Simulation summary

1. rhombohedral ordered Mg0.6Hg0.4Se (space group R3m, no. 160): r²SCAN density 5.234 g/cm³, mean distance to the nearest neighbour 2.602 Å, lattice constant a 4.277 Å, lattice constant c 52.21 Å, mean distance from the Mg site to its 4 nearest neighbours 2.588 Å
2. tetragonal CH4Bi2O (space group P-421m, no. 113), at 3 GPa: r2SCAN+D3(BJ) density 5.164 g/cm³, mean distance to the nearest neighbour 1.370 Å, mean distance from the Bi site to its 2 nearest neighbours 2.137 Å
3. SiGeS4 (space group P2221): HSE density 2.699 g/cm³, mean distance to the nearest neighbour 2.159 Å
4. C4Se6 (space group P21/c): rVV10 density 3.891 g/cm³, mean distance to the nearest neighbour 1.765 Å, lattice constant a 6.509 Å, lattice constant b 6.553 Å, lattice constant c 10.77 Å, β of the conventional cell 104.0 °
5. orthorhombic Al2Cr (space group Pnma, no. 62), ferromagnetic (010) sheets with alternating magnetization: r²SCAN density 3.974 g/cm³, mean distance to the nearest neighbour 2.683 Å
6. cubic ordered SrTe0.75S0.25 (space group Pm-3m, no. 221), under uniaxial strain of -1% in the [001] direction: GGA-PBEsol density 4.705 g/cm³, mean distance to the nearest neighbour 3.208 Å, shortest distance from Te to its first shell of neighbours 3.208 Å, longest distance from Te to its first shell of neighbours 3.244 Å, mean transverse strain 0.112 %
7. orthorhombic V5C6 (space group Cmmm, no. 65): r²SCAN density 5.775 g/cm³, mean distance to the nearest neighbour 1.939 Å, lattice constant a 3.483 Å, lattice constant b 19.50 Å, lattice constant c 2.767 Å, mean distance from the C site to its first shell of neighbours 1.961 Å
8. monoclinic ordered Sn0.125Ge0.125Si0.75 (space group C2, no. 5), ordered, space group C2: GGA-PBEsol density 3.406 g/cm³, mean distance to the nearest neighbour 2.384 Å, lattice constant a 7.934 Å, lattice constant b 11.16 Å, lattice constant c 12.54 Å, β of the conventional cell 108.5 °
9. orthorhombic ordered Ba0.25Ca0.75S (space group Cmmm, no. 65), ordered, space group Imma: HSE density 3.126 g/cm³, mean distance to the nearest neighbour 2.895 Å, lattice constant a 8.354 Å, lattice constant b 11.79 Å, lattice constant c 4.161 Å
10. CoNi2Li (space group P4/mmm): GGA-PBEsol density 6.988 g/cm³, mean distance to the nearest neighbour 2.423 Å, lattice constant a 2.456 Å, lattice constant c 7.222 Å
11. orthorhombic ordered SrSn0.75Si0.25 (space group Pmm2, no. 25): r²SCAN density 4.598 g/cm³, mean distance to the nearest neighbour 3.126 Å, lattice constant a 4.429 Å, lattice constant b 5.035 Å, lattice constant c 11.90 Å, mean distance from the Sn site to its 2 nearest neighbours 2.877 Å
12. tetragonal thiourea (space group P4/nmm, no. 129): r2SCAN+D3(BJ) density 1.447 g/cm³, mean distance to the nearest neighbour 1.144 Å, lattice constant a 5.332 Å, lattice constant c 6.146 Å, mean distance from the S site to its first shell of neighbours 1.597 Å
13. hexagonal Bi2SnHf6 (space group P-62c, no. 190): r²SCAN density 13.02 g/cm³, mean distance to the nearest neighbour 2.927 Å, lattice constant a 7.705 Å, lattice constant c 7.978 Å
14. orthorhombic In4SiS3 (space group Pmmm, no. 47): r²SCAN density 5.507 g/cm³, mean distance to the nearest neighbour 2.727 Å
15. ZnCd3S4 (space group P-43m): r²SCAN density 4.611 g/cm³, mean distance to the nearest neighbour 2.427 Å, lattice constant a 5.761 Å, mean distance from the Cd site to its 4 nearest neighbours 2.544 Å
16. rhombohedral BiAu2Se (space group R-3m, no. 166): GGA-PBEsol density 12.72 g/cm³, mean distance to the nearest neighbour 2.776 Å, lattice constant a 4.025 Å, lattice constant c 19.04 Å, mean distance from the Bi site to its 6 nearest neighbours 2.897 Å
17. hexagonal copper silver selenide (space group P63/mmc, no. 194): GGA-PBEsol density 8.130 g/cm³, mean distance to the nearest neighbour 2.570 Å, lattice constant a 4.124 Å, lattice constant c 6.944 Å, mean distance from the Ag site to its 12 nearest neighbours 2.947 Å; vs measured: AgCuSe (eucairite): density = 7.887 g/cm³ (X-ray density)
18. AgZn5 (space group I4/mcm): r²SCAN density 7.428 g/cm³, mean distance to the nearest neighbour 2.572 Å, lattice constant a 6.219 Å, lattice constant c 10.05 Å, mean distance from the Zn site to its first shell of neighbours 2.757 Å
19. trigonal Tl4Ga3InSe8 (space group P3m1, no. 156): HSE06+D3 density 6.438 g/cm³, mean distance to the nearest neighbour 2.600 Å, lattice constant a 3.963 Å, lattice constant c 33.63 Å, mean distance from the Tl site to its 4 nearest neighbours 2.670 Å
20. monoclinic aluminum arsenate (space group P21, no. 4): HSE density 2.959 g/cm³, mean distance to the nearest neighbour 1.672 Å; vs measured: AlAsO4 (alarsite, P3121): density = 3.32 g/cm³
21. cubic Cu3V (space group Pm-3m, no. 221): GGA-PBEsol density 8.062 g/cm³, mean distance to the nearest neighbour 2.601 Å, lattice constant a 3.678 Å, mean distance from the Cu site to its 12 nearest neighbours 2.601 Å
22. cubic InZr3N (space group Pm-3m, no. 221), under uniaxial strain of -3% in the [001] direction: r²SCAN density 7.284 g/cm³, mean distance to the nearest neighbour 2.424 Å, shortest distance from N to its first shell of neighbours 2.187 Å, longest distance from N to its first shell of neighbours 2.290 Å, mean transverse strain 1.581 %
23. orthorhombic Cu7Rh2 (space group Fmmm, no. 69): GGA-PBEsol density 10.09 g/cm³, mean distance to the nearest neighbour 2.515 Å, lattice constant a 3.668 Å, lattice constant b 10.67 Å, lattice constant c 10.95 Å, mean distance from the Cu site to its 12 nearest neighbours 2.558 Å
24. hexagonal manganese diboride (space group P6/mmm, no. 191): GGA-PBEsol (remark: not the ground state) density 5.772 g/cm³, mean distance to the nearest neighbour 1.890 Å, lattice constant a 2.971 Å, lattice constant c 2.881 Å, mean distance from the Mn site to its 12 nearest neighbours 2.240 Å; vs measured: density = 5.344 g/cm³ (X-ray), a = 3.009, c = 3.037 Å (hexagonal)
25. rhombohedral W2V6Ti3Ta (space group R-3m, no. 166), R-3m-type order, 12% pairs of dissimilar atoms: r²SCAN density 8.996 g/cm³, mean distance to the nearest neighbour 2.669 Å, lattice constant a 5.080 Å, lattice constant c 49.45 Å
26. monoclinic SnNi2Ba2 (space group C2/c, no. 15): r²SCAN density 6.625 g/cm³, mean distance to the nearest neighbour 2.848 Å, lattice constant a 10.15 Å, lattice constant b 6.254 Å, lattice constant c 8.258 Å, β of the conventional cell 102.4 °
27. monoclinic ReMoTiTe6 (space group Cm, no. 8): r2SCAN+rVV10 density 7.731 g/cm³, mean distance to the nearest neighbour 2.716 Å, lattice constant a 17.49 Å, lattice constant b 3.591 Å, lattice constant c 8.107 Å, β of the conventional cell 112.4 °
28. n = 2 Ruddlesden–Popper Ti2Sr3O7: GGA-PBEsol density 5.115 g/cm³, mean distance to the nearest neighbour 2.100 Å, lattice constant a 3.887 Å, lattice constant c 20.22 Å, mean distance from the Sr site to its first shell of neighbours 2.652 Å; vs measured: a = 3.899, c = 20.315 Å (295 K, powder XRD)
29. rhombohedral Mo2PbIn2O8 (space group R-3m, no. 166): r²SCAN density 5.595 g/cm³, mean distance to the nearest neighbour 1.964 Å, lattice constant a 6.073 Å, lattice constant c 21.09 Å, mean distance from the In site to its 4 nearest neighbours 2.736 Å
30. monoclinic NiCoCr6Nb2Ti2 (space group P2/m, no. 10): r²SCAN density 7.480 g/cm³, mean distance to the nearest neighbour 2.499 Å, lattice constant a 4.928 Å, lattice constant b 4.706 Å, lattice constant c 6.817 Å, β of the conventional cell 93.21 °
31. orthorhombic Zn6TiY5 (space group Immm, no. 71): r²SCAN density 5.786 g/cm³, mean distance to the nearest neighbour 2.881 Å, lattice constant a 4.938 Å, lattice constant b 6.921 Å, lattice constant c 14.86 Å, mean distance from the Ti site to its 8 nearest neighbours 2.802 Å
32. monoclinic nickel phosphorus trisulfide (space group C2/m, no. 12): r2SCAN+rVV10 density 3.343 g/cm³, mean distance to the nearest neighbour 2.112 Å, lattice constant a 5.799 Å, lattice constant b 10.05 Å, lattice constant c 6.625 Å, β of the conventional cell 107.0 °; vs measured: a = 5.81 Å (on the paper's own axes)